DFT results

formula  symmetry  case  functional  remark  theoretical largest Eg near the Fermi energy [eV]  theoretical electronic gap between occupied and empty levels [eV]  experimental value
Sc3AlN4  Pmmm  under +0.75% of biaxial strain in the (100) plane ({110} on the underlying cubic axes)  HSE06  -  1.362  1.362  -
SnSiC2  P3m1  P substituting for Si (site 1 of 3), 1 in 9  PBEsol  doubtful: the moment doesn't fit the electron count, so bands are partly filled on this k-mesh  0.480  0.000  -
wurtzite aluminum nitride  #186  P_N, 1 in 18  HSE06@PBE  -  4.173  4.173  undoped AlN (wurtzite, P63mc): band gap = 6.2 eV (298 K)
wurtzite beryllium telluride  -  -  MS2  -  2.449  2.449  BeTe (F-43m): band gap = 2.8 eV
magnesium oxide (MgO)  #136  Mg_i (q = 0), 32-atom cell  HSE06@PBE  -  3.940  1.140  undoped MgO (rock-salt, Fm-3m): band gap = 7.8 eV (approximate)
strontium lanthanum gallate (SrLaGaO4)  #44  under -1.5% of biaxial strain in the (100) plane  HSE06@PBE  -  5.230  5.230  -
CdZn2Te3  #8  -  PBE0@PBE  -  2.380  2.380  -
Na2AgCuO4  #2  N_O (site 2 of 2), 1 in 12  PBE  -  0.599  0.599  -
Sn2ZnO3  -  two-dimensional (2D) nanosheet  HSE06  -  3.240  3.240  -
alpha-quartz germanium dioxide  #154  O_i (q = 0), 27-atom cell  HSE06@PBE  -  4.382  4.382  undoped GeO2 (hexagonal, quartz type, P3121): band gap = 6.6 eV
ordered Al0.75Ga0.25N  #156  Si_Ga (site 1 of 2), 25% Si  PBE  -  2.045  0.000  Al0.75Ga0.25N (alloy, wurtzite, P63mc): band gap = 5.25 eV (film, 300 K, deep-UV photoluminescence)
AlBN2  #8  V_B (q = 0), 32-atom cell  MS2  -  1.969  0.053  -